Simulation summary

compound, symmetry, case, theory, remark, result, lab value
tetragonal BeZn₃S₄ (100), I4̄2m, film thickness 10.5 Å, LDA, -, ionization potential 6.52 eV, -
y-Y₂Si₂O₇, -, "substitutional Ta impurity at the Y site (Ta_Y), 1 out of 8", DSH, -, calculated widest gap near the Fermi level 4.579 eV; calculated gap between filled and empty levels 3.998 eV; net spin moment of the cell 2 μB; largest spin moment on one atom 1.096 μB, -
SrScSn, P4/nmm, -, PET-OMAD-S (machine-learned potential), -, shear modulus (Hill average) 22.07 GPa; Young's modulus (Hill average) 56.08 GPa; elastic constant C11 68.19 GPa; elastic constant C12 24.09 GPa; elastic constant C13 29.90 GPa; elastic constant C33 62.44 GPa, -
monoclinic In₃GaAl₆As₆Sb₄, C2, -, HSE06, -, calculated band gap 1.39 eV, -
Ba2YO3F, P4/nmm, "(100) surface, 8.7 Å film", HSE06, -, ionization potential 4.56 eV, -
FeRh₂Ge, -, "(100)-oriented slab, film thickness ~8 Å, plane indexed on the ordered lattice, Ru replacing the outermost Fe atoms", HSE06, -, density of states within about 0.2 eV of the Fermi level 0.387 states/eV per atom; spin polarisation near the Fermi level 21.80 %; largest spin moment on one atom 3.590 μB, -
monoclinic BaSrHf₂O₆, Pm, -, PBEsol, -, mean electron effective mass 0.54 electron masses, -
tetragonal In₄GaP₄As, I4̄m2, "neutral missing In atom (v_In) (next to 4 P), supercell of 30 atoms", BEEF-vdW, "doubtful: the moment doesn't fit the electron count, so bands are partly filled on this k-mesh", net spin moment of the cell 2.051 μB; largest spin moment on one atom 0.276 μB, -
cubic Pt₃Bi₂Se₂, I2₁3, "substitutional Sn impurity at the Pt site (Sn_Pt), 1 out of 12", r2SCAN, -, density of states within about 0.4 eV of the Fermi level 0.294 states/eV per atom, -
Ni3In, P63/mmc, "Cu substituting for Ni, 1 in 18", PBEsol, -, substitution energy 0.00 eV, -
Al4NAs3, C2, -, PBEsol, -, density of states within about 0.4 eV of the Fermi level 0.149 states/eV per atom, -
tetragonal Mg₄Rh₅Ge, P4/mmm, -, PBEsol, without LO-TO splitting, highest zone-center phonon frequency 332 cm⁻¹, -
tetragonal CaNi₄Si₂, P4₂/mnm, -, WC, -, density of states within about 0.4 eV of the Fermi level 0.574 states/eV per atom, -
orthorhombic CuSiO₃, Pmma, "substitutional Ti impurity at the Si site (Ti_Si), Ti doping level: 25%", mBEEF, not the ground state, net spin moment of the cell 4 μB; largest spin moment on one atom 0.708 μB, -
monoclinic AuNbS₃, P2₁/m, "substitutional Ru impurity at the Nb site (Ru_Nb), 1 out of 6", HSE06+D3(BJ), -, calculated gap between filled and empty levels 0.000 eV, -
KNaCd2Sb2, P-3m1, "(11-20) surface, 4.8 Å film", LDA, -, calculated band gap 0.80 eV, -
monoclinic ordered Cs₀.₂Rb₀.₈F (010), C2/m, film thickness 4.0 Å, MACE-MPA-0 (machine-learned potential), -, surface energy 0.32 J/m², -
cubic Ti₄As₃, I4̄3d, "substitutional Mn impurity at the Ti site (Mn_Ti), 1 out of 16", AM05, -, density of states within about 0.4 eV of the Fermi level 0.805 states/eV per atom; spin polarisation near the Fermi level -1.16 %; net spin moment of the cell 3.697 μB; largest spin moment on one atom 3.144 μB, -
monoclinic Sc₂AgGa₂ (010), C2/m, film thickness 8.5 Å, HSE06, -, calculated band gap 0.00 eV, -
Ru5Rh4Pt, Pm, "neutral O interstitial, 40-atom cell", v2-sregTM, -, density of states within about 0.4 eV of the Fermi level 1.183 states/eV per atom, -
IrNi₃Se₈, -, "neutral Ir antisite on the Ni site (Ir_Ni) in a sheet, supercell of 36 atoms", HSE06, -, work function 5.66 eV, -
Ir2CoAl4, R-3m, "neutral Al interstitial, 28-atom cell, from the pure elements", mBEEF, doubtful: it includes the strain energy of another functional's geometry, formation energy -0.63 eV, -
ZnAl, P4/nmm, "neutral Al vacancy, 32-atom cell, Zn-rich", LDA, doubtful: it includes the strain energy of another functional's geometry, formation energy 0.66 eV, -
ScAuAg, P4/nmm, "(100) surface, 5.3 Å film", PBEsol, -, surface energy 1.73 J/m², -
monoclinic Ru₂GaB, C2/c, -, r2SCAN, -, lattice constant a 2.952 Å; lattice constant b 10.75 Å; lattice constant c 5.954 Å, -
orthorhombic LiMnO₂, Fddd, -, PBEsol+U, -, largest spin moment on one atom 3.769 μB, "LiMnO2 (Pmmn): ordered moment = 3.69 μB (for Mn, at 11 K, by neutron diffraction, on a powder)"
trigonal Ba₂NH, P3̄m1, -, MACE-MPA-0 (machine-learned potential), -, volume 24.4 Å³ per atom, "Ba2NH (R-3m): volume = 23.97 Å³/atom (293 K, diffraction)"
monoclinic Ba₆PtAs₂, C2/m, -, rMS-RPBEl, doubtful: it includes the strain energy of another functional's geometry, formation energy -0.80 eV per atom, -
CsTaP2O8, C2/m, "neutral P interstitial, 48-atom cell, from the pure elements", mBEEF, doubtful: it includes the strain energy of another functional's geometry, formation energy 3.26 eV, -
A15 Nb3Pt, Pm-3n, "Ga substituting for Nb, 1 in 24", r2SCAN, -, density of states within about 0.4 eV of the Fermi level 0.917 states/eV per atom, -
rhombohedral MgZn₆Se₅Te₂, R3m, "substitutional Sb impurity at the Zn site (Sb_Zn) (site 2 of 6), 1 out of 18", HSE06, -, calculated widest gap near the Fermi level 0.703 eV; calculated gap between filled and empty levels 0.313 eV; net spin moment of the cell 1 μB; largest spin moment on one atom 0.363 μB, -
tetragonal Rh₅Pd, P4/mmm, -, PBEsol, -, calculated band gap 0.00 eV, -